Computed values

At the LDA level, a two-dimensional (2D) nanosheet of monoclinic TiSnSe4 (P2/m, no. 10) (1 layer) shows a work function of 5.85 eV.
At the r2SCAN level, a (0001) slab of TaGe2 (about 9 Å thick, with Si for the outermost Ge) shows a density of states within about 0.2 eV of the Fermi level of 0.519 states/eV per atom.
At the r2SCAN level, monoclinic Cu2GeSe3(010) surface (Cc, no. 9) (6.0 Å film) shows a work function of 5.31 eV.
At the PBE level, the (100) surface of rutile-type ZrO2 (P42/mnm) (9.8 Å film) shows an electron affinity of 3.63 eV. Experimentally, ZrO2 (phase not stated) has an electron affinity of 2.5 eV.
According to HSEsol, the (100) surface of YSc2In2N5 (C2/m) (9.4 Å film) has a work function of 5.17 eV.
At the HSE06@PBE level, a sheet of rhombohedral Bi2Se3 (R-3m) (1 layer) shows a calculated band gap of 1.46 eV. Experimentally, Bi2Se3 (tetradymite-type, 6 quintuple layers, R-3m) has an optical gap of 0.5 eV (few layers, film, 6 layers, optical absorption).
According to HSE06@PBE, a sheet of BiSb3Se2Te4 (Pm) (1 layer) has a calculated smallest direct gap of 1.346 eV.
At the optB88-vdW level, monoclinic Ni3Sn4 (C2/m, no. 12) shows a formation energy of -0.12 eV/atom. In experiments on it, the formation enthalpy is -168 kJ/mol.
At the LDA level, zinc-blende GaSb (F-43m, no. 216) (remark: doubtful: so small a gap may close between the k-points) shows a calculated band gap of 0.04 eV. Experimentally, it has a band gap of 0.81 eV (zincblende, 4 K).
At the PET-MAD-S 1.6 (machine-learned potential) level, monoclinic Mg2Cd2ZnHg3Te8 (Cm, no. 8) shows a formation energy of -0.57 eV/atom.
At the PBEsol level, neutral Nb on the Li site (site 2 of 2) in rhombohedral Li2TaNbO6 (R3, no. 146) (40-atom cell) (remark: doubtful: the moment doesn't fit the electron count, so bands are partly filled on this k-mesh) shows a calculated widest gap near the Fermi level of 2.542 eV and a calculated gap between filled and empty levels of 0.000 eV.
According to PBEsol, rhombohedral SnP3(10-11) surface (R-3m, no. 166) (10.9 Å film) has a work function of 4.43 eV.
At the rev-vdW-DF2 level, rhombohedral Al4C3(11-20) surface (5.0 Å film) shows an ionization potential of 4.84 eV.
According to revTPSS, a neutral Zr vacancy (site 1 of 2) in monoclinic Hf2Zr3N5 (C2/m, no. 12) (30-atom cell) has a density of states within about 0.4 eV of the Fermi level of 0.253 states/eV per atom.
At the PBEsol level, BAl3Sb2As2 (Amm2) shows a formation energy of 0.01 eV/atom.
According to AM05, a two-dimensional (2D) nanosheet of Mo3SeS5 (remark: doubtful) has an ionization potential of 5.93 eV.